Simulation summary

Task: estimate the r2SCAN result for TaNbIr<sub>6</sub> (P4/mmm, no. 123).
Answer: magnetic moment 0.00 μB per atom

Q: What does r2SCAN give for the (0001) surface of PdHfF6 (R-3)?
A: The surface energy is 0.52 J/m².

Task: estimate the r2SCAN result for NiGa<sub>2</sub>ZrN<sub>4</sub> (P3m1, no. 156).
Answer: largest atomic moment 1.48 μB, magnetisation 0.00 T, size of the spin polarisation at Fermi level 100 % and lead of parallel spins over the best other order -21 meV per magnetic atom

Task: estimate the r2SCAN result for AlCr<sub>4</sub>Se<sub>8</sub> (F-43m, no. 216).
Answer: largest atomic moment 2.85 μB, magnetisation 0.45 T, size of the spin polarisation at Fermi level 100 % and lead of parallel spins over the best other order 15 meV per magnetic atom

Q: What does r2SCAN+rVV10 give for ScMoSbO6 (P21212)?
A: The formation energy is -2.44 eV per atom.

Q: What does r2SCAN+U give for Fe<sub>3</sub>VO<sub>6</sub> (Ibca, no. 73) (remark: the magnetic order is undecided)?
A: The magnetic moment is 0.30 μB per atom.

Q: What does r2SCAN give for SrLa<sub>2</sub>ZnO<sub>5</sub> (P4/ncc, no. 130)?
A: The formation energy is -3.05 eV per atom.

Q: What does r2SCAN give for SrMnO<sub>2</sub> (P6<sub>3</sub>mc, no. 186)?
A: The volume is 15.5 Å³ per atom.

Q: What does HSE06 give for chalcopyrite MgSiAs<sub>2</sub>?
A: The calculated least direct gap is 1.78 eV.
Experimentally, it has a band gap of 1.83 eV.

Q: What does r2SCAN+U give for Fe<sub>3</sub>AsO<sub>6</sub> (R-3, no. 148)?
A: The formation energy is -1.43 eV per atom.

Task: estimate the r2SCAN+rVV10 result for GeTa<sub>2</sub>O<sub>7</sub> (Pnna, no. 52).
Answer: formation energy -2.69 eV per atom

Task: estimate the r2SCAN result for Sc2GaN3 (Pmn21).
Answer: volume 11.5 Å³ per atom